Simulation summary

| formula | space group | system | experimental value | functional | remark | volume [Å³/atom] |
|---|---|---|---|---|---|---|
| Mo1 S9 W2 | Cmmm, orthorhombic | - | - | DFT (PBEsol) | - | 27.3 |
| Mo1 P4 Ta2 V1 | Pm, monoclinic | uniaxial [010] strain of +1% | - | DFT (PBE) | - | 15.3 |
| orthorhombic germanium monosulfide | - | - | volume = 20.54 Å³/atom (diffraction) | rev-vdW-DF2 | - | 20.8 |
| NaS (sodium disulfide) | P6$_{3}$/mmc, hexagonal | - | NaS (R-3m): volume = 26.23 Å³/atom (diffraction) | WC | - | 27.5 |
| Ni1 Ru1 Si2 | P2$_{1}$, monoclinic | uniaxial [010] strain of +1% | - | r2SCAN meta-GGA | - | 12.1 |
| MgCdSe2 | P3m1 | - | - | DFT (PBEsol) | - | 27.6 |
| B8 Co6 W7 | P6/m, hexagonal | - | - | DFT (PBE) | - | 10.2 |
| Co1 Ir3 Ni2 Si3 | P3m1, trigonal | - | - | r2SCAN meta-GGA | - | 13.7 |
| Ag2 Cl1 | P$\bar{3}$m1, trigonal | - | - | DFT (PBE) | - | 20.0 |
| Mo3 S8 W1 | Pmm2, orthorhombic | - | - | GFN1-xTB (tight binding) | doubtful: it relaxed to a cell whose proportions differ from the given one's by over 8% | 17.6 |
| ZrNbC2 | P4/mmm | - | - | PET-OMAD-S (machine-learned potential) | - | 11.8 |
| Al1 B1 N2 | P$\bar{3}$m1, trigonal | - | - | SevenNet-0+D3(BJ) (machine-learned potential) | - | 11.4 |